First-principles data

GaAl2N3 in P3m1, -2% uniaxial strain along [0001] | HSE06+BSE | n at 589 nm including e–h interaction 2.286 [measured: GaAl2N3 (alloy, P63mc): refractive index = 2.176 (film, in the basal plane, prism coupling at 632.8 nm)]
triclinic In₂Ga₄N₂Sb₃As in P1 | r2SCAN | average distance between As and its 4 nearest neighbours 2.542 Å
monoclinic VMg₄PAs₆ in Cm | PBEsol (remark: without LO-TO splitting) | highest phonon wavenumber at q = 0 (without LO–TO splitting) 384 cm^-1
beta-cristobalite SiO₂ in I-42d, +1.5% shear strain between [110] and [001] | GW (G0W0 from PBEsol) | theoretical lowest direct band-gap energy E_dir 8.833 eV [measured: unstrained SiO2 (P42/mnm): optical gap = 8.75 eV (single crystal, 290 K, optical absorption threshold)]
orthorhombic Bi₂AlIn in Pmmn | PBEsol | enthalpy of formation 0.08 eV per atom
hexagonal SnNi₃ | BEEF-vdW (remark: without LO-TO splitting) | highest phonon wavenumber at q = 0 (without LO–TO splitting) 255 cm^-1
monoclinic SrAg₂O₂ in C2/c | PBEsol (remark: doubtful) | V/N 16.6 Å3/atom
HfW2O8 in P-3m1, -1.6% biaxial strain in the (0001) plane | r²SCAN+D3(BJ)-ATM+SOC | energy difference ΔE with respect to the unstrained lattice 3.263 meV atom⁻¹ | average in-plane stress (tensile positive) -2.014 GPa
CsLiZrF6 in P312 | SevenNet-0 (machine-learned potential) | lowest q = 0 optical phonon frequency ν_opt (minus sign if imaginary) 48.71 cm^-1
cubic Sn in Pm-3n | rSCAN | density of states within about 0.2 eV of the Fermi energy 0.575 states/eV per atom
tetragonal Al₂Ru in I4/mmm, +1.5% uniaxial strain along [001] | PBEsol (remark: without LO-TO splitting) | highest phonon wavenumber at q = 0 (without LO–TO splitting) 441 cm^-1
CuScBiCrO6 in Cm | r²SCAN+rVV10 | V/N 11.3 Å3/atom
TaPtIn in F-43m | PBEsol | bulk elastic modulus 177 GPa
orthorhombic Fe₂RuIrSr₂Si₄ in C222 | PBEsol (remark: without LO-TO splitting) | highest phonon wavenumber at q = 0 (without LO–TO splitting) 445 cm^-1
MgO in Fm-3m, +4.5% shear strain between [001] and [110] | r2SCAN | theoretical lowest direct band-gap energy E_dir 5.491 eV [measured: unstrained MgO (Fm-3m): band gap = 7.7 eV (approximate)]
HfTiAl2 in P4/mmm | PBEsol | bulk elastic modulus 118 GPa
rhombohedral Ga₂In₂SbAs₃ in R3m | PET-OMat-S (machine-learned potential) | bulk elastic modulus 49 GPa
Cd2Zn3S4Se in R3m | r2SCAN (remark: doubtful) | c-axis κ_lat at 300 K 4.589 W/m·K
chalcopyrite SnCdSb₂ | SG4 (remark: without LO-TO splitting) | highest phonon wavenumber at q = 0 (without LO–TO splitting) 179 cm^-1
YGaF6 in Fm-3m, -1% biaxial strain in the (001) plane | PBEsol | energy difference ΔE with respect to the unstrained lattice 2.758 meV atom⁻¹ | average in-plane stress (tensile positive) -2.724 GPa
Sn3Ge2S10 in P-3m1 | r²SCAN+rVV10 | theoretical lowest direct band-gap energy E_dir 1.328 eV
cubic SnMoTi₆ in Pm-3 | PBEsol | enthalpy of formation -0.14 eV per atom
tetragonal MgCu₂O₄ in I4₁/amd | PET-OMat-S (machine-learned potential) | V/N 11.9 Å3/atom
rhombohedral Al₂Mo₃Nb₃ in R32, on the lattice of W3Mo3Al2 | r2SCAN | mean nearest-neighbour distance 2.548 Å | mean Nb-site bond distance (CN = 14) 2.884 Å
monoclinic CoSi in C2/m | HSE06 | theoretical band gap 0.00 eV
PdGa in Pnma, on the lattice of PdSn | PBEsol | lowest q = 0 optical phonon frequency ν_opt (minus sign if imaginary) 37.59 cm^-1
NaCl-type CdS, +0.5% uniaxial strain along [110] | GW (G0W0 from r²SCAN) | theoretical band gap 1.21 eV [measured: unstrained CdS (phase not stated): band gap = 2.4 eV (direct, bulk)]
cubic TaFeF₆ in Fm-3m | r2SCAN | enthalpy of formation -2.89 eV per atom
trigonal VSn₂S₃Se₃ in P3m1, at 1 GPa | HSE06 | theoretical band gap 0.00 eV
monoclinic BiLaCa₂O₆ in C2/m | PBEsol | theoretical lowest direct band-gap energy E_dir 1.758 eV
BaMgTl3 in I-4m2 | HSE06 | density of states within about 0.2 eV of the Fermi energy 0.324 states/eV per atom | arithmetic mean of the Voigt and Reuss shear moduli 14.54 GPa | E_Hill 37.59 GPa | elastic tensor component C11 47.19 GPa | elastic tensor component C12 15.98 GPa | elastic tensor component C13 23.48 GPa
beta-HgS, -0.5% uniaxial strain along [001] | Stillinger-Weber (force field) (remark: without LO-TO splitting) | highest phonon wavenumber at q = 0 (without LO–TO splitting) 350 cm^-1 [measured: HgS (F-43m): highest zone-centre phonon = 177 cm⁻¹ (film, optical spectra)]